{"formula": "PbGeSn2S2Se2", "sg": "P4/mmm", "case": "2/2 SL", "xc": "DFT (PBE)", "volume [Å³/atom]": 26.1}
{"formula": "Ga2AlInP4", "sg": "P222", "case": "3/3 SL", "xc": "GFN1-xTB (tight binding)", "volume [Å³/atom]": 22.9}
{"formula": "Li2AgAuPd2O4", "sg": "Pmm2", "case": "1/1 SL", "xc": "SevenNet-0 (machine-learned potential)", "volume [Å³/atom]": 12.7}
{"formula": "MoN", "sg": "P63/mmc", "xc": "PET-OMat-S (machine-learned potential)", "volume [Å³/atom]": 10.1, "expt.": "MoN (P63mc): volume 10.01 Å³/atom (diffraction)"}
{"formula": "Hf2PdZn", "sg": "P4/mmm", "xc": "MACE-MPA-0 (machine-learned potential)", "volume [Å³/atom]": 18.2}
{"formula": "SnSb", "sg": "P6/mmm", "case": "3 + 3 superlattice", "xc": "SevenNet-0 (machine-learned potential)", "volume [Å³/atom]": 28.9, "expt.": "SnSb (Fm-3m): volume 28.79 Å³/atom (diffraction)"}
{"formula": "chalcopyrite MgGeAs2", "xc": "DFT (PBE)", "volume [Å³/atom]": 25.5}
{"formula": "YBiO2Cl2", "sg": "P4mm", "case": "1 + 1 superlattice", "xc": "SevenNet-0 (machine-learned potential)", "volume [Å³/atom]": 18.2}
{"formula": "ordered Ga0.5Al0.5Bi", "sg": "P3m1", "xc": "DFT (PBEsol)", "volume [Å³/atom]": 31.8}
{"formula": "In", "sg": "P63/mmc", "xc": "DFT (r2SCAN)", "volume [Å³/atom]": 26.4, "expt.": "In (I4/mmm): volume 26.02 Å³/atom (diffraction)"}
{"formula": "In2AlGaSSe3", "sg": "P3m1", "case": "2/2 SL", "xc": "PET-OMat-S+D3(BJ) (machine-learned potential)", "volume [Å³/atom]": 25.9}
{"formula": "fcc Ir", "xc": "PW91", "volume [Å³/atom]": 14.5, "expt.": "volume 14.15 Å³/atom (diffraction)"}